Simulation summary

| formula | symmetry | case | theory | remark | highest optical phonon frequency at Γ [cm^-1] | observed |
|---|---|---|---|---|---|---|
| HfZr$_{2}$O$_{6}$ | Cm | - | DFT (r2SCAN) | without LO-TO splitting | 773 | - |
| ilmenite-type MgGeO3 | R-3 | - | DFT-PBEsol | without LO-TO splitting | 685 | highest zone-centre phonon 719 cm⁻¹ (powder, 293 K, Raman spectroscopy) |
| CdHg$_{2}$Zn$_{2}$S$_{5}$ | R3m | - | DFT (r2SCAN) | without LO-TO splitting | 336 | - |
| MgSc2HfN4 | P2/m | +3% uniaxial strain along [100] | DFT-PBEsol | without LO-TO splitting | 656 | - |